Calculated properties

crystal & space group & case & functional & remark & result & experiment \\
\hline
In3N2As & Cm & neutral In vacancy (site 6 of 6), 36-atom cell & MS0 & - & electronic density of states near the Fermi level (within about 0.4 eV) 0.107 states/eV per atom & - \\
PtSe$_{3}$TaTe & Cm, no. 8 & sheet, 1 layer & MS0 & doubtful: it includes the strain energy of another functional's geometry & formation energy from the elements -0.44 eV/atom & - \\
Co3Pt2NiSi3 & P3m1 & Ga substituting for Si (next to 7 Co and 1 Pt), 1 in 12 & HSE06 hybrid DFT & - & electronic density of states near the Fermi level (within about 0.4 eV) 0.306 states/eV per atom & - \\
β-O$_{2}$Pt & Pnnm, no. 58 & (110) surface plane, 6.4 Å film & HSE06 hybrid DFT & - & ionisation energy 7.57 eV & - \\
V3Mn2Al2 & R-3m & neutral Al vacancy, 28-atom cell, from the pure elements & PET-OMat-S (machine-learned potential) & - & ΔE$_{f}$ 3.50 eV & - \\
Nb$_{3}$PdV$_{5}$ & Imm2, no. 44 & - & rSCAN & doubtful: it includes the strain energy of another functional's geometry & alloy formation enthalpy from the I4/mmm parent compounds Nb$_{8}$Pd and V$_{8}$Pd 53.64 meV atom⁻¹ & - \\
fergusonite GdNbO$_{4}$ & - & point defect Cu$_{\mathrm{Nb}}$, 12.5% Cu & DD-PBE0 & - & calculated maximum gap around the Fermi energy 2.382 eV; calculated E$_{gap}$ (HOMO-LUMO) 1.608 eV; net magnetic moment of the simulation cell (spin only) 56 Bohr magnetons; max. atomic spin moment m$_{s}$ 6.927 Bohr magnetons & undoped GdNbO4 (monoclinic fergusonite, C2/c): band gap = 4.93 eV (powder, UV-vis diffuse reflectance) \\
SiSe & Cmc21 & sheet, 1 layer & HISS & - & electron affinity 4.00 eV & - \\